Relaxed structures from a DFT study of W on Ga's site in GaSb (F-43m)

They can include metastable forms and reference structures, such as a clean host or a free molecule. Learned potentials proposed many of the starting structures, and made any amorphous part.

A periodic cell (Ga26Sb27W, charge +3), relaxed in HSE06:
54
Lattice="9.157 0 -9.157 0 9.157 -9.157 9.157 9.157 0" pbc="T T T"
Sb 10.585 10.611 -16.909
Sb 13.725 13.732 -16.752
Sb 16.749 16.767 -16.741
Sb 10.678 7.63 -13.713
Sb 7.65 10.66 -13.703
Sb 13.729 10.764 -13.725
Sb 10.716 13.744 -13.729
Sb 16.762 13.731 -13.72
Sb 13.742 16.773 -13.737
Ga 6.114 6.121 -12.191
Ga 9.165 9.135 -12.178
Ga 12.181 12.209 -12.168
Sb 10.673 4.613 -10.678
Sb 7.629 7.634 -10.676
Sb 13.715 7.632 -10.682
Sb 4.619 10.674 -10.675
Sb 10.675 10.674 -10.677
Sb 7.646 13.711 -10.675
Sb 13.738 13.74 -10.7
Sb 10.749 16.801 -10.72
Sb 16.859 10.656 -10.598
Ga 9.156 6.13 -9.157
Ga 12.179 9.135 -9.168
Ga 9.153 12.175 -9.158
W 9.137 18.193 -9.175
Ga 6.048 3.112 -9.07
Ga 3.092 6.073 -9.083
Ga 6.128 9.149 -9.147
Sb 7.64 4.616 -7.638
Sb 4.599 7.647 -7.629
Sb 10.676 7.633 -7.632
Sb 7.632 10.681 -7.632
Sb 13.699 10.657 -7.65
Sb 10.669 13.704 -7.647
Ga 6.058 0.08 -6.059
Ga 3.065 3.068 -6.11
Ga 0.059 6.058 -6.06
Ga 6.095 6.11 -6.088
Ga 12.196 6.129 -6.112
Ga 9.146 9.145 -6.128
Ga 6.131 12.205 -6.122
Ga 9.083 3.124 -6.038
Ga 3.099 9.122 -6.047
Sb 4.581 4.574 -4.588
Sb 7.63 7.645 -4.594
Sb 10.669 10.672 -4.621
Ga 3.114 0.099 -3.117
Ga 0.079 3.103 -3.101
Ga 6.111 3.077 -3.07
Ga 3.073 6.098 -3.07
Ga 9.103 6.087 -3.081
Ga 6.063 9.127 -3.088
Ga 3.114 3.122 -0.084
Ga 6.065 6.063 -0.058

A periodic cell (Ga26Sb27W, charge -3), relaxed in HSE06 with forces of up to 0.25 eV/Å left:
54
Lattice="9.157 0 -9.157 0 9.157 -9.157 9.157 9.157 0" pbc="T T T"
Ga 12.23 12.206 -18.282
Ga 15.317 15.3 -18.256
Sb 16.955 16.939 -17.017
Sb 13.739 13.761 -16.795
Sb 10.842 10.721 -16.607
Ga 18.207 15.296 -15.365
Ga 15.33 18.225 -15.36
Ga 15.237 12.216 -15.258
Ga 9.18 12.216 -15.225
Ga 12.234 15.264 -15.24
Sb 10.643 7.569 -13.761
Sb 7.607 10.665 -13.764
Sb 13.72 10.679 -13.746
Sb 16.79 13.743 -13.744
Sb 10.687 13.763 -13.726
Sb 13.733 16.864 -13.739
Ga 9.15 9.141 -12.235
Ga 18.223 12.132 -12.217
Ga 6.1 12.176 -12.207
Ga 12.215 12.218 -12.224
Ga 15.219 15.246 -12.246
Ga 9.208 15.294 -12.16
Ga 12.11 18.227 -12.148
Sb 10.656 4.513 -10.705
Sb 7.616 7.607 -10.698
Sb 13.737 7.589 -10.695
Sb 16.78 10.507 -10.71
Sb 4.542 10.663 -10.702
Sb 10.674 10.675 -10.696
Sb 13.73 13.743 -10.667
Sb 7.604 13.753 -10.706
Sb 10.448 16.937 -10.532
Ga 15.268 12.123 -9.255
Ga 12.097 15.3 -9.266
Ga 9.143 6.055 -9.168
Ga 6.075 9.138 -9.164
Ga 12.216 9.135 -9.17
Ga 9.14 12.226 -9.171
W 9.266 0.306 -9.056
Sb 7.607 4.512 -7.656
Sb 4.547 7.57 -7.669
Sb 10.671 7.605 -7.64
Sb 7.611 10.676 -7.64
Sb 13.746 10.667 -7.638
Sb 10.675 13.752 -7.638
Ga 6.099 6.066 -6.138
Ga 9.139 9.136 -6.098
Ga 12.179 12.178 -6.142
Ga 3.102 9.067 -6.049
Sb 4.559 4.543 -4.596
Sb 7.615 7.588 -4.579
Sb 10.678 10.669 -4.577
Ga 3.02 6.067 -3.053
Ga 6.056 9.138 -3.101

A periodic cell (Ga26Sb27W, charge +3, net moment 2 μB), relaxed in HSE06:
54
Lattice="9.157 0 -9.157 0 9.157 -9.157 9.157 9.157 0" pbc="T T T"
Sb 10.663 10.684 -16.814
Sb 13.729 13.705 -16.79
Sb 16.749 16.747 -16.747
Ga 12.213 9.193 -15.259
Ga 12.212 15.265 -15.258
Sb 10.684 7.634 -13.738
Sb 7.623 10.681 -13.732
Sb 13.734 10.695 -13.736
Sb 10.682 13.707 -13.742
Sb 16.793 13.711 -13.727
Sb 13.737 16.775 -13.733
Ga 6.105 6.105 -12.208
Ga 12.21 6.137 -12.212
Ga 9.145 9.182 -12.212
Ga 15.255 9.19 -12.213
Ga 12.198 12.227 -12.194
Sb 10.685 4.593 -10.688
Sb 7.623 7.612 -10.689
Sb 13.737 7.628 -10.685
Sb 4.586 10.683 -10.693
Sb 10.678 10.655 -10.678
Sb 16.797 10.698 -10.667
Sb 7.633 13.714 -10.685
Sb 13.742 13.71 -10.675
Sb 10.73 16.747 -10.715
Ga 9.156 6.134 -9.157
Ga 6.102 9.183 -9.168
Ga 9.158 12.224 -9.155
W 9.147 18.23 -9.166
Ga 6.101 3.071 -9.117
Ga 3.081 6.087 -9.12
Ga 12.212 9.18 -9.145
Sb 7.629 4.592 -7.624
Sb 4.579 7.634 -7.626
Sb 10.69 7.607 -7.624
Sb 7.636 10.656 -7.634
Sb 13.727 10.678 -7.62
Sb 10.683 13.714 -7.627
Ga 6.083 0.027 -6.082
Ga 3.057 3.069 -6.097
Ga 9.131 3.071 -6.104
Ga 0.03 6.089 -6.078
Ga 6.104 6.137 -6.099
Ga 9.169 9.179 -6.099
Ga 6.12 12.228 -6.114
Sb 4.577 4.584 -4.58
Sb 7.632 7.629 -4.572
Sb 10.691 10.678 -4.581
Ga 3.076 0.028 -3.072
Ga 0.033 3.07 -3.054
Ga 6.1 3.076 -3.06
Ga 9.137 6.092 -3.073
Ga 3.053 3.073 -0.032
Ga 6.08 6.089 -0.025

A periodic cell (Ga26Sb27W, charge -1, net moment 2 μB), relaxed in HSE06:
54
Lattice="9.157 0 -9.157 0 9.157 -9.157 9.157 9.157 0" pbc="T T T"
Sb 16.904 16.807 -16.897
Sb 13.734 13.751 -16.79
Sb 10.747 10.699 -16.696
Ga 15.261 12.219 -15.264
Ga 15.318 18.248 -15.321
Ga 9.16 12.218 -15.227
Ga 12.226 15.27 -15.245
Sb 10.685 7.622 -13.734
Sb 7.616 10.67 -13.75
Sb 13.732 10.702 -13.738
Sb 10.684 13.756 -13.727
Sb 16.79 13.751 -13.739
Sb 13.737 16.836 -13.734
Ga 12.206 6.097 -12.196
Ga 9.156 9.159 -12.216
Ga 6.098 12.187 -12.213
Ga 12.209 12.22 -12.205
Ga 9.16 15.267 -12.194
Ga 15.246 15.268 -12.222
Ga 12.148 18.246 -12.154
Sb 16.746 10.662 -10.753
Sb 10.681 4.56 -10.676
Sb 7.629 7.628 -10.686
Sb 13.743 7.625 -10.68
Sb 4.56 10.668 -10.696
Sb 10.681 10.687 -10.682
Sb 7.614 13.732 -10.697
Sb 13.738 13.746 -10.673
Sb 10.556 16.811 -10.58
Ga 9.159 6.097 -9.155
Ga 6.097 9.156 -9.159
Ga 12.217 9.157 -9.155
Ga 9.154 12.223 -9.158
Ga 15.255 12.189 -9.17
Ga 12.181 15.273 -9.174
W 9.17 0.167 -9.14
Ga 3.071 12.2 -9.143
Ga 6.128 15.269 -9.14
Sb 7.633 4.559 -7.637
Sb 4.573 7.621 -7.636
Sb 10.685 7.631 -7.626
Sb 7.629 10.685 -7.633
Sb 13.75 10.672 -7.62
Sb 10.695 13.731 -7.621
Ga 6.11 6.095 -6.114
Ga 3.09 9.142 -6.068
Ga 9.156 9.158 -6.095
Ga 12.214 12.191 -6.101
Ga 9.155 15.267 -6.122
Sb 4.577 4.577 -4.578
Sb 7.625 7.625 -4.577
Sb 10.696 10.672 -4.566
Ga 6.066 9.152 -3.089
Ga 9.155 12.207 -3.072

A periodic cell (Ga26Sb27W, charge -2, net moment 3 μB), relaxed in HSE06:
54
Lattice="9.157 0 -9.157 0 9.157 -9.157 9.157 9.157 0" pbc="T T T"
Ga 12.225 12.225 -18.29
Sb 16.954 16.759 -16.951
Sb 13.726 13.766 -16.781
Sb 10.711 10.746 -16.742
Ga 15.362 18.21 -15.377
Ga 12.2 9.192 -15.27
Ga 15.243 12.218 -15.259
Ga 9.175 12.235 -15.237
Ga 12.24 15.295 -15.231
Sb 10.679 7.627 -13.764
Sb 7.613 10.673 -13.779
Sb 13.729 10.683 -13.741
Sb 10.693 13.767 -13.74
Sb 16.762 13.775 -13.747
Sb 13.728 16.909 -13.741
Ga 15.217 15.299 -12.251
Ga 12.2 6.117 -12.202
Ga 9.15 9.16 -12.237
Ga 15.261 9.19 -12.21
Ga 6.085 12.17 -12.226
Ga 12.214 12.218 -12.225
Ga 18.282 12.244 -12.248
Ga 9.169 15.25 -12.192
Ga 12.088 18.211 -12.113
Sb 10.677 4.572 -10.686
Sb 7.616 7.638 -10.697
Sb 13.759 7.629 -10.682
Sb 4.531 10.671 -10.701
Sb 10.678 10.688 -10.695
Sb 16.744 10.753 -10.744
Sb 7.6 13.722 -10.711
Sb 13.726 13.772 -10.703
Sb 10.505 16.759 -10.531
W 9.146 0.167 -9.167
Ga 9.151 6.107 -9.163
Ga 6.075 9.16 -9.164
Ga 12.222 9.162 -9.164
Ga 9.15 12.227 -9.164
Ga 15.231 12.232 -9.194
Ga 12.17 15.259 -9.185
Ga 6.13 15.255 -9.134
Sb 7.624 4.572 -7.639
Sb 4.545 7.627 -7.639
Sb 10.684 7.638 -7.629
Sb 7.617 10.688 -7.637
Sb 13.768 10.674 -7.631
Sb 10.698 13.724 -7.616
Ga 6.105 6.117 -6.118
Ga 9.149 9.163 -6.092
Ga 12.214 12.171 -6.102
Ga 9.137 15.254 -6.133
Sb 4.569 4.582 -4.586
Sb 7.626 7.629 -4.56
Sb 10.681 10.678 -4.55

A periodic cell (Ga26Sb27W, charge -2, net moment 1 μB), relaxed in HSE06 with forces of up to 0.12 eV/Å left:
54
Lattice="9.157 0 -9.157 0 9.157 -9.157 9.157 9.157 0" pbc="T T T"
Ga 12.212 12.22 -18.293
Sb 16.898 16.853 -16.927
Sb 13.73 13.759 -16.793
Sb 10.729 10.693 -16.73
Ga 9.173 12.225 -15.252
Ga 15.251 12.226 -15.265
Ga 15.318 18.249 -15.333
Ga 12.225 15.281 -15.246
Sb 10.67 7.618 -13.759
Sb 7.613 10.682 -13.765
Sb 13.725 10.704 -13.745
Sb 10.682 13.759 -13.739
Sb 16.781 13.762 -13.745
Sb 13.728 16.861 -13.742
Ga 12.202 6.114 -12.208
Ga 9.151 9.162 -12.236
Ga 15.231 9.164 -12.241
Ga 12.207 12.226 -12.218
Ga 18.272 12.212 -12.22
Ga 9.178 15.265 -12.184
Ga 15.231 15.282 -12.236
Ga 12.132 18.249 -12.157
Sb 10.673 4.579 -10.692
Sb 7.619 7.644 -10.695
Sb 13.749 7.625 -10.685
Sb 16.758 10.644 -10.721
Sb 4.542 10.679 -10.699
Sb 10.68 10.683 -10.693
Sb 7.607 13.724 -10.705
Sb 13.726 13.761 -10.684
Sb 10.536 16.851 -10.581
Ga 9.151 6.112 -9.162
Ga 6.076 9.162 -9.164
Ga 12.224 9.163 -9.163
Ga 9.15 12.219 -9.164
Ga 15.256 12.207 -9.201
Ga 12.15 15.278 -9.2
W 9.172 0.163 -9.143
Ga 6.136 15.269 -9.131
Sb 7.621 4.579 -7.641
Sb 4.551 7.619 -7.646
Sb 10.681 7.646 -7.632
Sb 7.618 10.683 -7.635
Sb 13.757 10.684 -7.632
Sb 10.691 13.725 -7.623
Ga 9.117 15.275 -6.158
Ga 6.101 6.114 -6.115
Ga 3.071 9.153 -6.084
Ga 9.149 9.164 -6.09
Ga 12.213 12.183 -6.105
Sb 4.571 4.582 -4.585
Sb 7.625 7.624 -4.567
Sb 10.682 10.688 -4.562
Ga 6.087 3.024 -3.065

A periodic cell (Ga26Sb27W, net moment 1 μB), relaxed in HSE06:
54
Lattice="9.157 0 -9.157 0 9.157 -9.157 9.157 9.157 0" pbc="T T T"
Sb 10.637 10.666 -16.79
Sb 13.715 13.723 -16.793
Sb 16.794 16.761 -16.783
Ga 12.218 9.18 -15.258
Sb 10.698 7.645 -13.731
Sb 7.626 10.684 -13.728
Sb 13.735 10.713 -13.733
Sb 10.68 13.737 -13.733
Sb 16.792 13.735 -13.734
Sb 13.735 16.803 -13.736
Ga 6.104 6.107 -12.209
Ga 12.217 6.111 -12.205
Ga 9.16 9.157 -12.209
Ga 15.255 9.179 -12.211
Ga 12.206 12.217 -12.197
Sb 10.691 4.589 -10.679
Sb 7.633 7.634 -10.685
Sb 13.738 7.643 -10.684
Sb 4.581 10.687 -10.68
Sb 10.683 10.685 -10.68
Sb 16.834 10.671 -10.683
Sb 7.624 13.734 -10.676
Sb 13.753 13.726 -10.673
Sb 10.678 16.77 -10.684
Ga 6.121 3.037 -9.156
Ga 3.068 6.099 -9.153
Ga 9.157 6.105 -9.156
Ga 15.243 6.094 -9.155
Ga 6.105 9.154 -9.158
Ga 12.209 9.155 -9.153
Ga 3.036 12.191 -9.155
Ga 9.157 12.209 -9.156
W 9.149 18.27 -9.158
Sb 7.624 4.587 -7.632
Sb 4.578 7.642 -7.626
Sb 10.68 7.633 -7.628
Sb 7.63 10.685 -7.633
Sb 13.733 10.686 -7.634
Sb 10.689 13.734 -7.636
Ga 6.107 0.009 -6.11
Ga 3.057 3.056 -6.106
Ga 9.135 3.066 -6.092
Ga 0.033 6.094 -6.085
Ga 6.101 6.11 -6.105
Ga 12.21 6.106 -6.102
Ga 9.154 9.156 -6.103
Ga 6.109 12.216 -6.113
Sb 4.578 4.584 -4.578
Sb 7.617 7.643 -4.58
Sb 10.688 10.684 -4.587
Ga 0.029 3.067 -3.064
Ga 6.103 3.056 -3.05
Ga 9.129 6.094 -3.065
Ga 3.052 0.01 -3.047

A periodic cell (Ga26Sb27W, charge +1, net moment 2 μB), relaxed in DD-RSH-CAM with forces of up to 0.11 eV/Å left:
54
Lattice="9.157 0 -9.157 0 9.157 -9.157 9.157 9.157 0" pbc="T T T"
Sb 10.636 10.657 -16.842
Sb 13.722 13.722 -16.786
Sb 16.741 16.759 -16.742
Ga 12.212 9.178 -15.26
Sb 10.693 7.65 -13.732
Sb 7.643 10.691 -13.718
Sb 13.736 10.714 -13.735
Sb 10.685 13.724 -13.748
Sb 16.787 13.726 -13.723
Sb 13.734 16.787 -13.735
Ga 6.11 6.109 -12.202
Ga 9.16 9.152 -12.201
Ga 15.259 9.175 -12.21
Ga 12.199 12.21 -12.198
Sb 10.687 4.598 -10.685
Sb 7.634 7.632 -10.681
Sb 13.731 7.647 -10.69
Sb 4.601 10.69 -10.674
Sb 10.681 10.683 -10.681
Sb 7.64 13.734 -10.675
Sb 13.746 13.724 -10.683
Sb 10.734 16.76 -10.722
Sb 16.825 10.675 -10.638
Ga 9.157 6.107 -9.156
Ga 6.115 9.151 -9.153
Ga 12.2 9.15 -9.159
Ga 9.158 12.198 -9.156
W 9.145 18.196 -9.167
Ga 6.102 3.062 -9.118
Ga 3.084 6.09 -9.117
Sb 7.63 4.597 -7.624
Sb 4.586 7.649 -7.618
Sb 10.68 7.631 -7.633
Sb 7.633 10.682 -7.631
Sb 13.712 10.688 -7.637
Sb 10.674 13.733 -7.636
Ga 6.08 0.06 -6.078
Ga 3.048 3.065 -6.103
Ga 9.135 3.055 -6.11
Ga 0.032 6.091 -6.073
Ga 6.101 6.112 -6.093
Ga 12.204 6.107 -6.11
Ga 9.155 9.15 -6.112
Ga 6.117 12.21 -6.114
Sb 4.579 4.58 -4.578
Sb 7.624 7.648 -4.577
Sb 10.672 10.688 -4.595
Ga 3.078 0.06 -3.074
Ga 6.111 3.066 -3.051
Ga 3.061 6.112 -3.059
Ga 9.134 6.09 -3.079
Ga 0.03 3.061 -3.048
Ga 3.05 3.056 -0.031
Ga 6.075 6.087 -0.03

A periodic cell (Ga26Sb27W, charge -1), relaxed in DD-RSH-CAM with forces of up to 0.20 eV/Å left:
54
Lattice="9.157 0 -9.157 0 9.157 -9.157 9.157 9.157 0" pbc="T T T"
Ga 15.265 15.266 -18.311
Sb 10.653 10.665 -16.816
Sb 13.725 13.741 -16.803
Sb 16.825 16.813 -16.847
Ga 12.205 9.191 -15.267
Ga 15.262 12.226 -15.269
Ga 12.217 15.268 -15.255
Ga 18.294 15.273 -15.282
Sb 10.678 7.641 -13.756
Sb 7.622 10.694 -13.754
Sb 13.73 10.713 -13.74
Sb 10.668 13.743 -13.745
Sb 16.792 13.748 -13.739
Sb 13.73 16.834 -13.741
Ga 12.199 6.122 -12.217
Ga 9.149 9.163 -12.228
Ga 15.252 9.184 -12.215
Ga 12.2 12.225 -12.21
Ga 18.292 12.212 -12.206
Ga 9.161 15.266 -12.206
Ga 15.245 15.271 -12.224
Sb 10.682 4.589 -10.695
Sb 7.623 7.638 -10.692
Sb 13.736 7.637 -10.692
Sb 4.561 10.692 -10.691
Sb 10.677 10.685 -10.689
Sb 16.803 10.663 -10.67
Sb 7.619 13.736 -10.694
Sb 13.732 13.746 -10.677
Sb 10.623 16.814 -10.645
W 9.144 0.02 -9.166
Ga 12.193 3.053 -9.151
Ga 9.151 6.104 -9.162
Ga 6.089 9.162 -9.164
Ga 12.214 9.159 -9.159
Ga 9.153 12.217 -9.161
Ga 15.263 12.209 -9.175
Ga 12.186 15.273 -9.175
Sb 7.617 4.589 -7.632
Sb 4.559 7.641 -7.636
Sb 10.68 7.634 -7.633
Sb 7.626 10.685 -7.635
Sb 13.737 10.694 -7.635
Sb 10.68 13.742 -7.632
Ga 9.164 3.055 -6.121
Ga 6.097 6.122 -6.113
Ga 15.28 9.143 -6.139
Ga 9.155 9.159 -6.098
Ga 12.202 12.208 -6.11
Sb 4.57 4.59 -4.587
Sb 7.621 7.638 -4.574
Sb 10.676 10.695 -4.573
Ga 6.095 3.05 -3.061
Ga 12.175 9.143 -3.033

A periodic cell (Ga26Sb27W, charge +3), relaxed in DD-RSH-CAM with forces of up to 0.17 eV/Å left:
54
Lattice="9.157 0 -9.157 0 9.157 -9.157 9.157 9.157 0" pbc="T T T"
Sb 10.631 10.627 -16.888
Sb 13.731 13.726 -16.765
Sb 16.757 16.76 -16.758
Ga 12.226 9.168 -15.228
Sb 10.684 7.636 -13.727
Sb 7.649 10.665 -13.727
Sb 13.732 10.742 -13.73
Sb 10.693 13.722 -13.741
Sb 16.773 13.733 -13.728
Sb 13.737 16.786 -13.732
Ga 6.102 6.115 -12.203
Ga 12.213 6.117 -12.214
Ga 9.156 9.155 -12.196
Ga 15.234 9.169 -12.219
Ga 12.184 12.221 -12.174
Sb 10.673 4.615 -10.681
Sb 7.622 7.623 -10.686
Sb 13.727 7.631 -10.686
Sb 4.599 10.676 -10.688
Sb 10.678 10.659 -10.678
Sb 7.632 13.696 -10.682
Sb 13.746 13.72 -10.677
Sb 10.69 16.809 -10.665
Sb 16.864 10.65 -10.636
Ga 9.147 6.133 -9.152
Ga 6.115 9.169 -9.161
Ga 12.197 9.151 -9.158
Ga 9.157 12.192 -9.159
W 9.127 18.227 -9.151
Ga 6.095 3.075 -9.106
Ga 3.077 6.087 -9.098
Sb 7.634 4.598 -7.63
Sb 4.588 7.643 -7.626
Sb 10.684 7.618 -7.627
Sb 7.631 10.669 -7.63
Sb 13.722 10.66 -7.648
Sb 10.676 13.697 -7.633
Ga 6.083 0.051 -6.083
Ga 3.078 3.06 -6.109
Ga 9.117 3.085 -6.086
Ga 0.05 6.081 -6.081
Ga 6.096 6.125 -6.088
Ga 12.208 6.123 -6.102
Ga 9.16 9.162 -6.117
Ga 6.128 12.219 -6.117
Sb 4.576 4.581 -4.58
Sb 7.631 7.641 -4.577
Sb 10.682 10.671 -4.6
Ga 3.082 0.051 -3.083
Ga 0.053 3.093 -3.082
Ga 6.108 3.066 -3.081
Ga 9.115 6.093 -3.064
Ga 3.081 3.104 -0.055
Ga 6.082 6.082 -0.047

A periodic cell (Ga26Sb27W, charge -3), relaxed in DD-RSH-CAM with forces of up to 0.35 eV/Å left:
54
Lattice="9.157 0 -9.157 0 9.157 -9.157 9.157 9.157 0" pbc="T T T"
Ga 12.228 12.204 -18.283
Ga 15.32 15.302 -18.254
Sb 16.966 16.946 -17.031
Sb 13.738 13.763 -16.797
Sb 10.852 10.723 -16.595
Ga 18.201 15.299 -15.371
Ga 15.337 18.22 -15.366
Ga 15.238 12.217 -15.259
Ga 9.179 12.215 -15.226
Ga 12.234 15.267 -15.24
Sb 10.637 7.564 -13.762
Sb 7.605 10.662 -13.766
Sb 13.717 10.682 -13.749
Sb 16.793 13.744 -13.743
Sb 10.686 13.765 -13.727
Sb 13.733 16.871 -13.739
Ga 9.149 9.141 -12.236
Ga 18.219 12.127 -12.214
Ga 6.098 12.174 -12.208
Ga 12.215 12.22 -12.222
Ga 15.218 15.247 -12.246
Ga 9.211 15.296 -12.157
Ga 12.103 18.222 -12.143
Sb 10.653 4.509 -10.706
Sb 7.617 7.607 -10.697
Sb 13.738 7.586 -10.694
Sb 16.783 10.493 -10.709
Sb 4.539 10.66 -10.704
Sb 10.674 10.676 -10.694
Sb 13.731 13.744 -10.663
Sb 7.601 13.756 -10.709
Sb 10.434 16.944 -10.522
Ga 15.273 12.117 -9.26
Ga 12.091 15.303 -9.271
Ga 9.143 6.053 -9.168
Ga 6.075 9.138 -9.165
Ga 12.218 9.134 -9.169
Ga 9.14 12.23 -9.171
W 9.276 0.33 -9.046
Sb 7.605 4.508 -7.659
Sb 4.546 7.565 -7.675
Sb 10.67 7.605 -7.641
Sb 7.613 10.676 -7.64
Sb 13.75 10.666 -7.637
Sb 10.676 13.756 -7.637
Ga 6.1 6.065 -6.141
Ga 9.139 9.136 -6.095
Ga 12.181 12.178 -6.141
Ga 3.105 9.058 -6.047
Sb 4.56 4.546 -4.596
Sb 7.615 7.584 -4.577
Sb 10.68 10.669 -4.574
Ga 3.018 6.066 -3.052
Ga 6.053 9.137 -3.104

A periodic cell (Ga26Sb27W, charge +3, net moment 2 μB), relaxed in DD-RSH-CAM with forces of up to 0.17 eV/Å left:
54
Lattice="9.157 0 -9.157 0 9.157 -9.157 9.157 9.157 0" pbc="T T T"
Sb 10.661 10.688 -16.816
Sb 13.731 13.707 -16.785
Sb 16.741 16.739 -16.738
Ga 12.215 9.197 -15.257
Ga 12.212 15.265 -15.258
Sb 10.687 7.637 -13.738
Sb 7.624 10.683 -13.731
Sb 13.735 10.704 -13.735
Sb 10.686 13.71 -13.739
Sb 16.788 13.714 -13.728
Sb 13.737 16.771 -13.733
Ga 6.105 6.105 -12.208
Ga 12.211 6.136 -12.214
Ga 9.144 9.18 -12.213
Ga 15.252 9.193 -12.216
Ga 12.194 12.226 -12.19
Sb 10.686 4.595 -10.689
Sb 7.623 7.612 -10.688
Sb 13.736 7.63 -10.687
Sb 4.588 10.685 -10.693
Sb 10.678 10.651 -10.678
Sb 16.796 10.705 -10.668
Sb 7.633 13.71 -10.684
Sb 13.74 13.712 -10.68
Sb 10.74 16.74 -10.722
Ga 9.155 6.133 -9.157
Ga 6.101 9.181 -9.169
Ga 9.158 12.219 -9.155
W 9.145 18.218 -9.168
Ga 6.097 3.076 -9.114
Ga 3.085 6.084 -9.115
Ga 12.212 9.177 -9.144
Sb 7.628 4.594 -7.623
Sb 4.58 7.636 -7.623
Sb 10.689 7.606 -7.625
Sb 7.637 10.651 -7.634
Sb 13.725 10.679 -7.62
Sb 10.682 13.709 -7.627
Ga 6.079 0.029 -6.078
Ga 3.058 3.068 -6.095
Ga 9.13 3.075 -6.1
Ga 0.034 6.085 -6.075
Ga 6.104 6.137 -6.098
Ga 9.169 9.177 -6.099
Ga 6.124 12.226 -6.117
Sb 4.576 4.584 -4.58
Sb 7.629 7.631 -4.573
Sb 10.691 10.678 -4.582
Ga 3.08 0.03 -3.076
Ga 0.035 3.074 -3.059
Ga 6.099 3.077 -3.062
Ga 9.133 6.09 -3.075
Ga 3.056 3.078 -0.034
Ga 6.077 6.086 -0.029

A periodic cell (Ga26Sb27W, charge -1, net moment 2 μB), relaxed in DD-RSH-CAM with forces of up to 0.13 eV/Å left:
54
Lattice="9.157 0 -9.157 0 9.157 -9.157 9.157 9.157 0" pbc="T T T"
Ga 15.286 15.27 -18.295
Sb 16.916 16.812 -16.911
Sb 13.732 13.751 -16.791
Sb 10.749 10.695 -16.693
Ga 15.262 12.22 -15.266
Ga 15.325 18.242 -15.328
Ga 9.16 12.215 -15.229
Ga 12.227 15.273 -15.244
Sb 7.613 10.668 -13.753
Sb 10.683 7.621 -13.733
Sb 13.731 10.706 -13.738
Sb 10.684 13.757 -13.729
Sb 16.791 13.751 -13.738
Sb 13.737 16.843 -13.734
Ga 12.206 6.097 -12.195
Ga 9.155 9.159 -12.217
Ga 6.097 12.185 -12.214
Ga 12.208 12.221 -12.204
Ga 9.162 15.268 -12.192
Ga 15.245 15.27 -12.223
Ga 12.142 18.24 -12.147
Sb 16.746 10.654 -10.754
Sb 10.681 4.558 -10.675
Sb 7.63 7.628 -10.686
Sb 13.743 7.625 -10.678
Sb 4.558 10.666 -10.699
Sb 10.68 10.686 -10.681
Sb 7.613 13.733 -10.699
Sb 13.74 13.746 -10.672
Sb 10.543 16.816 -10.567
Ga 9.158 6.097 -9.155
Ga 6.096 9.157 -9.16
Ga 12.217 9.158 -9.154
Ga 9.154 12.225 -9.159
Ga 15.259 12.185 -9.171
Ga 12.178 15.274 -9.175
W 9.172 0.183 -9.138
Ga 3.069 12.196 -9.143
Sb 7.633 4.558 -7.638
Sb 4.574 7.62 -7.638
Sb 10.685 7.63 -7.626
Sb 7.63 10.685 -7.634
Sb 13.752 10.67 -7.618
Sb 10.696 13.731 -7.621
Ga 6.111 6.095 -6.115
Ga 3.092 9.139 -6.066
Ga 9.157 9.159 -6.095
Ga 12.215 12.19 -6.101
Ga 9.153 15.269 -6.125
Sb 4.577 4.578 -4.578
Sb 7.627 7.624 -4.577
Sb 10.698 10.671 -4.563
Ga 6.063 9.15 -3.092
Ga 9.154 12.204 -3.07

A periodic cell (Ga26Sb27W, charge -2, net moment 3 μB), relaxed in DD-RSH-CAM with forces of up to 0.13 eV/Å left:
54
Lattice="9.157 0 -9.157 0 9.157 -9.157 9.157 9.157 0" pbc="T T T"
Ga 12.225 12.223 -18.29
Sb 16.966 16.759 -16.962
Sb 13.725 13.768 -16.78
Sb 10.714 10.746 -16.739
Ga 15.37 18.204 -15.386
Ga 12.2 9.189 -15.269
Ga 15.244 12.218 -15.26
Ga 9.174 12.235 -15.237
Ga 12.243 15.299 -15.228
Sb 10.677 7.626 -13.764
Sb 7.611 10.67 -13.782
Sb 13.73 10.682 -13.741
Sb 10.695 13.769 -13.742
Sb 16.76 13.777 -13.746
Sb 13.728 16.922 -13.741
Ga 15.214 15.304 -12.253
Ga 12.199 6.118 -12.202
Ga 9.149 9.161 -12.237
Ga 15.261 9.186 -12.211
Ga 12.213 12.218 -12.225
Ga 18.283 12.244 -12.249
Ga 9.169 15.249 -12.19
Ga 12.079 18.206 -12.105
Sb 10.678 4.571 -10.686
Sb 7.617 7.638 -10.697
Sb 13.759 7.627 -10.68
Sb 4.527 10.668 -10.704
Sb 10.677 10.688 -10.694
Sb 16.741 10.754 -10.748
Sb 7.597 13.721 -10.714
Sb 13.727 13.774 -10.704
Sb 10.493 16.759 -10.52
W 9.145 0.187 -9.167
Ga 9.151 6.106 -9.162
Ga 6.075 9.161 -9.166
Ga 12.222 9.162 -9.162
Ga 9.149 12.229 -9.164
Ga 15.232 12.231 -9.193
Ga 12.169 15.257 -9.185
Ga 6.132 15.254 -9.133
Sb 7.623 4.571 -7.639
Sb 4.545 7.625 -7.641
Sb 10.684 7.637 -7.629
Sb 7.618 10.688 -7.638
Sb 13.771 10.672 -7.629
Sb 10.7 13.722 -7.614
Ga 6.105 6.117 -6.118
Ga 9.15 9.163 -6.092
Ga 12.217 12.169 -6.1
Ga 9.138 15.253 -6.134
Sb 4.57 4.584 -4.585
Sb 7.628 7.627 -4.56
Sb 10.684 10.676 -4.547
Ga 6.083 3.01 -3.071
